- Mo1 Te8 W3 (Pm, No. 6), uniaxial [001] strain of +2.25%: PBE calculated band-gap energy 0.0 eV
- Bi1 Mn1 O3 (R3c, No. 161): rev-vdW-DF2 calculated band-gap energy 0.0 eV; vs experimental value: Bi1 Mn1 O3 (monoclinic distorted perovskite, C2/c): band gap = 0.9 eV (powder, soft X-ray emission and absorption)
- I2 Sn1, two-dimensional crystal: HSE06 IP 6.5 eV
- CaPbZrTiO6 (Amm2): PBEsol volume 13 Å^3/atom
- Co1 Ni1 Pt1 (P3m1, No. 156), uniaxial [11-20] strain of +1.5%: PBEsol volume 12 Å^3/atom
- B1 Ga1 N2 (P-62m, No. 189): rev-vdW-DF2 calculated band-gap energy 2.3 eV
- Hf1 In2 Si2 Zr1 (P-3m1, No. 164): PBE a 4.817 Å, c-axis length 5.820 Å, D_calc 7.889 g/cc, ⟨d_NN⟩ 2.824 Å
- Ni3 Pd1 Pt2 Si2 (Pm, No. 6), using the PdNi3Ge2Si2 cell parameters: PBE (remark: doubtful) electronic DOS in a window of about ±0.2 eV centered on the Fermi energy 0.392 states/eV per atom